PET-OMat-S (machine-learned potential) run on Pt3IrAl4 in R3 finished: enthalpy of formation = -1.0 eV/atom
PW91 run on Ta2WN3 in P-6 finished: enthalpy of formation = -0.8 eV/atom
PBE run on LiPd in P-6m2 finished: enthalpy of formation = -0.4 eV/atom
PBE+D4 run on InGaTe2 in P63mc finished: enthalpy of formation = -0.4 eV/atom
PBE run on NbMoReWS8 in Pmm2 (remark: doubtful: it includes the strain energy of another functional's geometry) finished: enthalpy of formation = -0.8 eV/atom
SevenNet-l3i5 (machine-learned potential) run on TiCu in R-3m finished: enthalpy of formation = 0.2 eV/atom; vs experimental value: TiCu (P4/nmm): formation enthalpy -19.2 kJ/mol (powder, high-temperature calorimetry)
MS2 run on Ga4B3P7 in Cm (remark: doubtful: it includes the strain energy of another functional's geometry) finished: enthalpy of formation = -0.3 eV/atom
PBE+D3(BJ) run on W3HfS8 in P-6m2 finished: enthalpy of formation = -1.0 eV/atom